Calculated properties

With BEEF-vdW, we obtain for SnSb2Te4 (R-3m) (under biaxial strain of -2.4% in the (0001) plane) a minimum optical phonon frequency ω_min at the Γ point (imaginary modes negative) of 30.41 cm^-1.
Calculations on IrGe (R-3m) with HSE (remark: doubtful: it includes the strain energy of another functional's geometry) yield a heat of formation of -0.16 eV per atom. As measured, IrGe (Pnma) has a formation enthalpy of -66.21 kJ/mol (direct synthesis calorimetry).
With GGA-PBEsol, we obtain for MoWNb4 (P-3m1) an average DOS within approximately ±0.2 eV of the Fermi level of 0.925 states/eV per atom, a Drude ħω_p (rms average over x, y and z) of 7.872 eV, an intraband plasma energy for polarisation parallel to the basal plane of 7.903 eV, an intraband plasma energy for polarisation parallel to the c axis of 7.809 eV, a directionally averaged resistivity–mean free path product of 5.761 10⁻¹⁶ Ω m² and a ρλ figure of merit for basal-plane transport of 5.694 10⁻¹⁶ Ω m².
With vdW-DF-C09, we obtain for 3R-gallium selenide a volume per atom of 24.4 Å3/atom. Experiment gives GaSe (P63/mmc) a volume of 24.13 Å³/atom (diffraction).